Simulation summary

Crystal	Symmetry	System	Method	Result	experiment
LaYCo4Au4As4	Pm	-	GGA-PBEsol	a-axis lattice constant 7.502 Å; b lattice parameter 3.754 Å; unit-cell edge length c 8.368 Å; theoretical density 10.99 g/cm^3; ⟨d$_{NN}$⟩ 2.496 Å; ∠(a, c) of the conventional cell 96.03 °	-
alpha-CaF$_2$	-	-1% biaxial strain in the (001) plane	GGA-PBEsol	lowest optical phonon frequency at Γ (imaginary shown as negative) 263.5 cm⁻¹; average high-frequency dielectric constant 2.323	unstrained CaF2 (fluorite, Fm-3m): electronic permittivity 2.06 (above 10^12 Hz)
Cd3NiCr8O16	Cm	-	PBE+U	ΔE$_f$ -2.1 eV atom⁻¹	-
Cd2V2O7	C2/m	-	GGA-PBE	volume 15 Å3/atom	Cd2V2O7 (P-1): volume 12.79 Å³/atom (296 K, diffraction)